Calculated properties

With PET-OMat-S (machine-learned potential), we obtain for the (10-10) surface of hexagonal LaCl3 [P63/m] (13.2 Å film) a surface energy of 0.11 J/m^2.
Calculations on the (1 1 0) facet of orthorhombic WMoN [Imma] (5.9 Å thick layer) with DFT-PBEsol yield a surface energy of 3.04 J/m^2.
With SCAN, we obtain for the (0001) facet of trigonal SnO$_{2}$ [P3$_{2}$21] (10.4 Å thick layer) an ionization potential (IP) of 7.68 eV. Experimentally, SnO2 (rutile, P42/mnm) has an ionisation energy of 8.5 eV.
With DFT-PBEsol, we obtain for the (1 0 0) facet of orthorhombic AgCu$_{2}$Sn [Pmn2$_{1}$] (8.9 Å thick layer) a surface energy of 0.92 J/m^2.
Calculations on Ta2VCN2 [P3m1] with DFT-PBEsol yield a density of states within about 0.4 eV of the Fermi energy of 0.454 states/eV per atom.
With PBE+D3(BJ), we obtain for the (10-10) surface of LiC6 [P6/mmm] (3.7 Å film) a work function Φ of 6.30 eV.
Calculations on a neutral Ge-on-N antisite (site 6 of 8) in GeSi5N8 [Pm] (28-atom cell) with RPBE (remark: doubtful) yield a net spin magnetization integrated over the cell of 0.499 μB and a highest spin moment of any atom of 0.099 μB.
With DFT-PBEsol, we obtain for a neutral Sb vacancy defect (VSb) (6-fold site) in triclinic ordered Sb$_{2}$S$_{1.5}$Te$_{1.5}$ [P$\bar{1}$] (30-atom simulation cell) an average outward displacement of the defect's nearest neighbors of 0.126 angstrom and a maximum host-atom displacement Δr$_{max}$ of 0.429 angstrom.
With DFT-PBEsol, we obtain for a thin (110)-oriented layer of Ni (~7 Å thick, outermost Ni replaced by Pt) a calculated band gap of 0.00 eV.
With RPBE, we obtain for the (11$\bar{2}$0) facet of hexagonal CoCu [P$\bar{6}$m2] (4.9 Å thick layer) a magnetic moment per atom of 0.89 Bohr magnetons per atom.
Calculations on orthorhombic Zr$_{3}$RuW$_{2}$Si$_{3}$ [Amm2] with DFT (LDA) yield a density of states within about 0.4 eV of the Fermi energy of 0.598 states/eV per atom and a highest spin moment of any atom of 0.000 μB.
Calculations on Y2Re2AlSb [Amm2] with DFT-PBEsol yield a cell parameter a of 5.636 angstrom, a unit-cell edge length b of 4.185 angstrom, a unit-cell parameter c of 10.41 angstrom, a ρ$_{calc}$ of 9.452 g cm⁻³, a mean NN distance of 2.715 angstrom and a shortest interatomic distance of 2.453 angstrom.
Calculations on cubic ZnAl$_{2}$S$_{4}$ [Fd$\bar{3}$m] with PET-OMat-S (machine-learned potential) yield a volume per atom of 18.3 Å³ per atom. In the lab, it shows a volume of 17.88 Å³/atom (diffraction).
Calculations on orthorhombic CoCuSi$_{2}$ [Pmn2$_{1}$] with DFT-PBEsol yield a cell parameter a of 3.365 angstrom, a unit-cell edge length b of 5.151 angstrom, a unit-cell parameter c of 5.601 angstrom, a ρ$_{calc}$ of 6.112 g cm⁻³, a mean NN distance of 2.271 angstrom and a shortest interatomic distance of 2.260 angstrom.
Calculations on cubic Co$_{3}$Mn [Pm$\bar{3}$m] with MEAM (force field) yield a volume per atom of 11.2 Å³ per atom.
Calculations on cubic Y$_{3}$TlZnP$_{4}$ [P$\bar{4}$3m] with r²SCAN0 yield a calculated widest band gap in the vicinity of the Fermi level of 2.234 eV and a calculated energy gap between occupied and unoccupied states of 2.234 eV.